Computed values

According to DFT (r2SCAN), Ag2CdSiSe4 in I-42m has a directional harmonic mean hole mass ⟨1/m_h*⟩⁻¹ of 0.751 m_0. According to BLYP, ordered Mg0.25Zn0.75O in P-4m2 has a lowest zone-center optical phonon frequency (negative if imaginary) of 104.9 cm⁻¹. According to SevenNet-0 (machine-learned potential), LaCu2InO4 in P-3m1 has a formation enthalpy of -1.70 eV/atom. According to hybrid DFT (HSE06), Cu2InAlSe4 in I-4 (+1.5% biaxial strain in the (001) plane) has a (001) out-of-plane strain of -1.840 %. When BeGeN2 (Pmc21) is measured, the band gap is 4.9 eV (powder, diffuse reflectance). According to DD-RSH-CAM+SOC, BeGeN2 in I-42d has a computed band-gap energy of 5.22 eV. At the hybrid DFT (HSE06) level, In2AlGaN3Sb in Cm (on the lattice of In2AlGaN3As) shows a computed band-gap energy of 0.00 eV. According to DFT-PBEsol, W2Ru3Al3 in P-6m2 has a ρ_ab (phonon-limited, 300 K) of 94.94 micro-ohm cm, a ρ_ph(300 K) along c of 31.11 micro-ohm cm, an electron-phonon interaction constant lambda of 1.046 and a mean free path of electrons at 300 K of 2.882 nm. At the r2SCAN+D3(BJ)+SOC level, Cs2ThCl4IBr in Cm (remark: doubtful) shows a directional harmonic mean hole mass ⟨1/m_h*⟩⁻¹ of 2.984 m_0. According to DFT-PBEsol, TiP-type hafnium phosphide in P6_3/mmc has an electronic density of states near the Fermi level (within about 0.2 eV) of 0.242 states/eV per atom. According to DFT-PBEsol, BaSrCu3O5 in Amm2 (-3% biaxial strain in the (001) plane, other dimensions held) has a lowest zone-center optical phonon frequency (negative if imaginary) of 55.37 cm⁻¹. According to hybrid DFT (HSE06), Ag2GeS2Te in Cmc2_1 (+3% shear strain between [010] and [001]) (remark: without LO-TO splitting) has a top zone-centre optical mode of 407 cm⁻¹. At the mBEEF level, CGe in I2_12_12_1 shows an electronic density of states near the Fermi level (within about 0.2 eV) of 0.018 states/eV per atom. In experiments on ZnS (phase not stated), the density is 4.1 g/cm³ (Ag-activated, small amount). According to r2SCAN+D3(BJ), zinc sulphide in R-3m has a crystallographic density D_x of 4.050 g/cc, an average nearest-neighbor distance of 2.296 Å and an average distance d_avg from S to the 4 nearest atoms of 2.360 Å. According to DFT (LDA), NaCl-type tin monoselenide (+1.2% uniaxial strain along [110]) has a lowest zone-center optical phonon frequency (negative if imaginary) of 28.90 cm⁻¹. According to optB86b-vdW, Hg4BeS4Te in Imm2 (remark: doubtful: it includes the strain energy of another functional's geometry) has a formation enthalpy of -0.27 eV/atom. According to DFT (r2SCAN), AuGaSe2 in P42/m has a directional harmonic mean hole mass ⟨1/m_h*⟩⁻¹ of 0.760 m_0, an arithmetic mean of the Voigt and Reuss shear moduli of 6.20 GPa, a Young's modulus (Voigt–Reuss–Hill average) of 15.44 GPa, a stiffness matrix element C11 of 15.20 GPa and a stiffness matrix element C12 of 0.97 GPa. At the hybrid DFT (HSE06) level, Sr2CaTe3 in P-3m1 shows a computed band-gap energy of 2.42 eV. According to DFT (r2SCAN), ordered In0.5Al0.5N in R3m (+0.8% biaxial strain in the (10-10) plane) has an atomic volume of 13.1 A^3/atom. At the SCAN level, InGa3PAs3 in Pmm2 (remark: doubtful: it includes the strain energy of another functional's geometry) shows a formation enthalpy of -0.36 eV/atom. According to DFT (r2SCAN), YNiGa2Al4 in P4/mmm has an electronic density of states near the Fermi level (within about 0.2 eV) of 0.174 states/eV per atom. At the PBEsol0 level, PbGe3Se2Te2 in Cm shows a computed minimum vertical band gap of 1.415 eV. At the hybrid DFT (HSE06) level, Hf2Pd3Ag in P4mm shows a formation enthalpy of -0.79 eV/atom. According to DFT (r2SCAN), CaHfN2 in R-3m has a formation enthalpy of -1.89 eV/atom. According to MACE-MPA-0 (machine-learned potential), CdHg2ZnTeS3 in Amm2 has an atomic volume of 27.5 A^3/atom.